According to DFT (PBE), ordered Sn<sub>0.5</sub>Si<sub>0.5</sub>O<sub>2</sub> (Pmn2<sub>1</sub>) (-0.5% isotropic strain within the (001) plane) has a lattice parameter a of 2.971 Å, a unit cell dimension b of 9.139 Å, a c lattice constant of 4.498 Å, a density ρ of 5.732 g/cm^3, a nearest-neighbor distance averaged over all atoms of 1.873 Å and a distance from oxygen to the closest atom in its first coordination shell of 1.785 Å.

According to DFT (PBEsol), Ba2 O6 Pb1 Zr1 (P4/mmm) ([001] axis strained uniaxially by -1.5%) has a lattice parameter a of 4.247 Å, a c lattice constant of 8.297 Å, a density ρ of 7.423 g/cm^3, a nearest-neighbor distance averaged over all atoms of 2.263 Å, a distance from oxygen to the closest atom in its first coordination shell of 2.031 Å and a longest O–neighbour distance in the first coordination sphere of 2.124 Å.

According to DFT (PBEsol), Co1 Mn1 Ni6 (P4/mmm) ([001] axis strained uniaxially by -2%) has a lattice parameter a of 3.513 Å, a c lattice constant of 6.863 Å, a density ρ of 9.138 g/cm^3, a nearest-neighbor distance averaged over all atoms of 2.442 Å, a distance from cobalt to the closest atom in its first coordination shell of 2.428 Å and a longest Co–neighbour distance in the first coordination sphere of 2.484 Å.

According to DFT (PBEsol), In2PSb (R3m) (at 1 GPa) has a lattice parameter a of 4.339 Å, a c lattice constant of 21.39 Å, a density ρ of 5.461 g/cm^3, a nearest-neighbor distance averaged over all atoms of 2.598 Å, a distance from indium to the closest atom in its first coordination shell of 2.527 Å and a longest In–neighbour distance in the first coordination sphere of 2.791 Å.

According to DFT (PBE), ordered CsSn<sub>0.5</sub>Ge<sub>0.5</sub>I<sub>3</sub> (P4/m) has a lattice parameter a of 8.597 Å, a c lattice constant of 6.246 Å, a density ρ of 4.383 g/cm^3 and a nearest-neighbor distance averaged over all atoms of 3.243 Å.

At the DFT (PBEsol) level, Ge1 Sb1 Sc1 Te4 (I-4m2) shows a lattice parameter a of 5.942 Å, a c lattice constant of 11.68 Å, a density ρ of 6.041 g/cm^3 and a nearest-neighbor distance averaged over all atoms of 2.889 Å.

At the PBE+U level, AgVF5 (Pnma) shows a lattice parameter a of 5.867 Å, a unit cell dimension b of 8.349 Å and a c lattice constant of 9.276 Å.

At the DFT (PBEsol) level, Al7 Cu1 (C2/m) (pressurized to 3 GPa) shows a lattice parameter a of 9.594 Å, a unit cell dimension b of 5.557 Å, a c lattice constant of 4.763 Å, a density ρ of 3.498 g/cm^3, a nearest-neighbor distance averaged over all atoms of 2.725 Å and a distance from copper to the closest atom in its first coordination shell of 2.708 Å.

At the DFT (PBE) level, ζ′-Au<sub>5</sub>Sn ([11-20] axis strained uniaxially by -2%) shows a lattice parameter a of 5.219 Å, a c lattice constant of 14.63 Å, a density ρ of 16.21 g/cm^3, a nearest-neighbor distance averaged over all atoms of 2.927 Å, a distance from tin to the closest atom in its first coordination shell of 2.950 Å and a longest Sn–neighbour distance in the first coordination sphere of 3.039 Å. In experiments on unstrained Au5Sn (ζ', R32), the density is 16.3 g/cm³. In experiments on unstrained Au5Sn (R32), a = 5.092, c = 14.333 Å (diffraction).

At the DFT (PBEsol) level, Hf2 Mg1 O5 (Cmcm) shows a lattice parameter a of 3.935 Å, a unit cell dimension b of 10.26 Å, a c lattice constant of 10.36 Å, a density ρ of 7.329 g/cm^3, a nearest-neighbor distance averaged over all atoms of 2.008 Å and a distance from oxygen to the closest atom in its first coordination shell of 1.966 Å.

At the DFT (LDA) level, O6 Pb2 Sn1 Ti1 (Pmm2) shows a lattice parameter a of 3.954 Å, a unit cell dimension b of 7.861 Å, a c lattice constant of 4.077 Å, a density ρ of 8.871 g/cm^3 and a nearest-neighbor distance averaged over all atoms of 2.029 Å.

According to DFT (PBEsol), ordered Ga<sub>0.6</sub>Al<sub>0.4</sub>Sb (R3m) ([1-100] axis strained uniaxially by -1.5%) has a lattice parameter a of 4.296 Å, a c lattice constant of 53.24 Å, a density ρ of 5.053 g/cm^3, a nearest-neighbor distance averaged over all atoms of 2.641 Å, a distance from antimony to the closest atom in its first coordination shell of 2.636 Å and a longest Sb–neighbour distance in the first coordination sphere of 2.671 Å.

At the PBE+D3(BJ) level, S4 Se4 Ta1 W3 (P3m1) ([1-100] axis strained uniaxially by -1.5%) shows a lattice parameter a of 3.219 Å, a c lattice constant of 24.85 Å, a density ρ of 8.681 g/cm^3, a nearest-neighbor distance averaged over all atoms of 2.464 Å, a distance from tantalum to the closest atom in its first coordination shell of 2.444 Å and a longest Ta–neighbour distance in the first coordination sphere of 2.456 Å.

At the DFT (PBEsol) level, a freestanding sheet of Pt3 S5 Se1 shows a lattice parameter a of 6.165 Å, a nearest-neighbor distance averaged over all atoms of 2.390 Å, a thickness d from the bottommost to the topmost atom of 2.574 Å, a distance from selenium to the closest atom in its first coordination shell of 2.484 Å and a longest Se–neighbour distance in the first coordination sphere of 2.484 Å.

At the DFT (PBE) level, SiGe (R-3m) (-1% biaxial strain in the (0001) plane) shows a lattice parameter a of 3.927 Å, a c lattice constant of 19.53 Å, a density ρ of 3.847 g/cm^3, a nearest-neighbor distance averaged over all atoms of 2.410 Å, a distance from silicon to the closest atom in its first coordination shell of 2.391 Å and a longest Si–neighbour distance in the first coordination sphere of 2.429 Å.

According to DFT (r2SCAN), ordered Al<sub>0.125</sub>In<sub>0.125</sub>Ga<sub>0.75</sub>Sb (F-43m) (pressurized to 1 GPa) has a lattice parameter a of 12.31 Å, a density ρ of 5.456 g/cm^3, a nearest-neighbor distance averaged over all atoms of 2.655 Å, a distance from aluminum to the closest atom in its first coordination shell of 2.672 Å, a longest Al–neighbour distance in the first coordination sphere of 2.672 Å and a volume change of -1.797 %.

According to DFT (PBE), Co2 Sm3 Sn7 (Cmmm) has a lattice parameter a of 4.585 Å, a unit cell dimension b of 27.39 Å and a c lattice constant of 4.563 Å.

At the DFT (PBE) level, C2 Nb1 Si1 (P3m1) (+1.6% isotropic strain within the (0001) plane) shows a lattice parameter a of 3.274 Å, a c lattice constant of 16.36 Å, a density ρ of 4.757 g/cm^3, a nearest-neighbor distance averaged over all atoms of 1.980 Å, a distance from carbon to the closest atom in its first coordination shell of 1.896 Å and a longest C–neighbour distance in the first coordination sphere of 2.160 Å.

According to DFT (PBEsol), a freestanding sheet of ordered Bi<sub>2</sub>S<sub>1.5</sub>Te<sub>1.5</sub> (+2% in-plane uniaxial strain perpendicular to the shortest lattice vector) has a lattice parameter a of 4.138 Å, a unit cell dimension b of 7.325 Å, a nearest-neighbor distance averaged over all atoms of 2.900 Å, a thickness d from the bottommost to the topmost atom of 7.195 Å, a distance from sulfur to the closest atom in its first coordination shell of 2.738 Å and a longest S–neighbour distance in the first coordination sphere of 3.201 Å.

According to DFT (PBE), Ga1 In1 O3 (Cm) (-3% isotropic strain within the (100) plane) has a lattice parameter a of 13.12 Å, a unit cell dimension b of 3.129 Å, a c lattice constant of 6.252 Å, a density ρ of 6.204 g/cm^3, a nearest-neighbor distance averaged over all atoms of 1.965 Å and a distance from gallium to the closest atom in its first coordination shell of 1.895 Å.

According to DFT (PBEsol), ordered ZnS<sub>0.75</sub>Se<sub>0.25</sub> (P3m1) ([11-20] axis strained uniaxially by -1%) has a lattice parameter a of 3.837 Å, a c lattice constant of 12.59 Å, a density ρ of 4.550 g/cm^3, a nearest-neighbor distance averaged over all atoms of 2.330 Å, a distance from zinc to the closest atom in its first coordination shell of 2.309 Å and a longest Zn–neighbour distance in the first coordination sphere of 2.442 Å.

At the PBE+D3(BJ) level, BiSb3Te6 (R3m) (+1% uniaxial strain along [1-100]) shows a lattice parameter a of 4.330 Å, a c lattice constant of 59.69 Å, a density ρ of 6.932 g/cm^3, a nearest-neighbor distance averaged over all atoms of 3.050 Å, a distance from bismuth to the closest atom in its first coordination shell of 3.061 Å and a longest Bi–neighbour distance in the first coordination sphere of 3.234 Å.

According to DFT (r2SCAN), ordered GeSe<sub>0.5</sub>Te<sub>0.5</sub> (P4/mmm) (pressurized to 0.5 GPa) has a lattice parameter a of 4.094 Å, a c lattice constant of 5.791 Å, a density ρ of 6.020 g/cm^3, a nearest-neighbor distance averaged over all atoms of 2.895 Å, a distance from tellurium to the closest atom in its first coordination shell of 2.895 Å and a longest Te–neighbour distance in the first coordination sphere of 2.895 Å.

According to DFT (PBE), Cu1 Gd1 Sb2 (P4/nmm) has a lattice parameter a of 4.334 Å, a c lattice constant of 9.947 Å, a density ρ of 8.254 g/cm^3, a nearest-neighbor distance averaged over all atoms of 2.905 Å, a distance from gadolinium to the closest atom in its first coordination shell of 3.193 Å and a longest Gd–neighbour distance in the first coordination sphere of 3.306 Å.

According to rev-vdW-DF2, Fe1 Nb1 Te4 (Pm) (-1.5% isotropic strain within the (001) plane) has a lattice parameter a of 6.139 Å, a unit cell dimension b of 3.584 Å, a c lattice constant of 13.16 Å, a density ρ of 7.561 g/cm^3, a nearest-neighbor distance averaged over all atoms of 2.651 Å and a distance from iron to the closest atom in its first coordination shell of 2.460 Å.

At the DFT (PBE) level, Sc2Co3Si (P63/mmc) shows a lattice parameter a of 5.018 Å and a c lattice constant of 7.480 Å. Measurements on it find a = 4.945, c = 7.91 Å.

At the DFT (PBE) level, Zn3InAlO6 (R3m) shows a lattice parameter a of 3.295 Å, a c lattice constant of 41.89 Å, a density ρ of 5.489 g/cm^3, a nearest-neighbor distance averaged over all atoms of 1.977 Å, a distance from oxygen to the closest atom in its first coordination shell of 1.895 Å and a longest O–neighbour distance in the first coordination sphere of 2.207 Å.

At the DFT (PBE) level, Ag1 Cu2 Ni3 Sn2 (Pmm2) shows a lattice parameter a of 4.355 Å, a unit cell dimension b of 5.721 Å, a c lattice constant of 4.661 Å, a density ρ of 9.274 g/cm^3 and a nearest-neighbor distance averaged over all atoms of 2.649 Å.

According to DFT (PBEsol), Mg2SnSiN4 (I-4) (+4.5% biaxial strain in the (001) plane) has a lattice parameter a of 4.923 Å, a c lattice constant of 8.185 Å, a density ρ of 4.209 g/cm^3, a nearest-neighbor distance averaged over all atoms of 1.900 Å, a distance from silicon to the closest atom in its first coordination shell of 1.772 Å and a longest Si–neighbour distance in the first coordination sphere of 1.772 Å.

At the DFT (PBEsol) level, ordered In<sub>0.5</sub>Ga<sub>1.5</sub>O<sub>3</sub> (R3) (-2% isotropic strain within the (0001) plane) shows a lattice parameter a of 5.032 Å, a c lattice constant of 13.93 Å, a density ρ of 6.848 g/cm^3, a nearest-neighbor distance averaged over all atoms of 1.938 Å, a distance from gallium to the closest atom in its first coordination shell of 1.911 Å and a longest Ga–neighbour distance in the first coordination sphere of 2.094 Å.

According to DFT (PBEsol), Bi-IV (-0.75% isotropic strain within the (100) plane) has a lattice parameter a of 11.33 Å, a unit cell dimension b of 6.564 Å, a c lattice constant of 6.572 Å, a density ρ of 11.36 g/cm^3, a nearest-neighbor distance averaged over all atoms of 3.301 Å and a distance from bismuth to the closest atom in its first coordination shell of 3.245 Å. Measurements on Bi (Cmce) find a = 4.53, c = 4.87 Å (film, 1 layer, 295 K, STM, on the paper's own axes). Measurements on unstrained Bi (phase not stated) find a density of 9.8 g/cm³ (solid phase).

According to DFT (PBEsol), Al2PBi (P3m1) has a lattice parameter a of 4.161 Å, a c lattice constant of 20.57 Å, a density ρ of 4.748 g/cm^3, a nearest-neighbor distance averaged over all atoms of 2.483 Å, a distance from phosphorus to the closest atom in its first coordination shell of 2.366 Å and a longest P–neighbour distance in the first coordination sphere of 2.488 Å.